Experiment gives unstrained RuB2 (Pmmn) a volume of 8.97 Å³/atom (diffraction). We ran MACE-MPA-0 (machine-learned potential) on RuB$_2$ (space group Pmmn, No. 59) (under biaxial strain of +1% in the (100) plane) and found that its volume is 9 Å3/atom. When TaHf2AlB8 (space group P6/mmm) is calculated with DFT (PBEsol) (remark: without LO-TO splitting), the top zone-centre optical mode is 881 cm^-1. We ran DFT (PBEsol) on V5Mg (space group Cmmm) and found that its DOS near E$_F$ (about ±0.2 eV) is 1.005 states/eV per atom. We ran PET-OMAD-S (machine-learned potential) on FeAs2 (space group Pnnm) (at 2 GPa) and found that its bulk modulus is 151 GPa. We ran PET-OMat-S (machine-learned potential) on Ni$_2$CuSn (space group I4/mmm, No. 139) (remark: without LO-TO splitting) and found that its top zone-centre optical mode is 236 cm^-1. We ran DFT (PBEsol) on Al$_6$NP$_5$ (space group P3m1, No. 156) and found that its E$_{form}$ is -0.6 eV/atom. When Mg4SnSe5 (space group Immm) is calculated with DFT (PBEsol), the hole eff. mass (directional harmonic avg.) is 0.207 m0, the Voigt–Reuss–Hill shear modulus is 37.40 GPa, the modulus of elasticity (Hill average) is 93.35 GPa, the Poisson's ratio (Voigt–Reuss–Hill average) is 0.248 and the polycrystalline P-wave velocity is 4.887 km/s. When MgLu$_2$Zn (space group P4/mmm, No. 123) is calculated with vdW-DF2, the Debye temperature from elastic constants is 202.4 K. When BaRaPd$_2$O$_6$ (space group P3m1, No. 156) is calculated with MS1, the electron effective mass m* is 1.64 m0. When FeRh$_2$Sb (space group I4/mmm, No. 139) is calculated with hybrid DFT (HSE06), the DOS near E$_F$ (about ±0.2 eV) is 0.251 states/eV per atom, the spin polarisation in the vicinity of the Fermi level is -4.68 % and the max. atomic spin moment m$_s$ is 3.360 μ_B. We ran DFT (r2SCAN) on HgZnSTe (space group I2$_1$2$_1$2$_1$, No. 24) ([001] axis strained uniaxially by +0.75%) and found that its maximum first-shell bond length around sulfur is 2.616 Å and its ⟨ε$_⊥$⟩ is -0.302 %. We ran hybrid DFT (HSE06) on Cs2OsO2Cl4 (space group C2/m) (remark: doubtful) and found that its electron effective mass m* is 5.50 m0.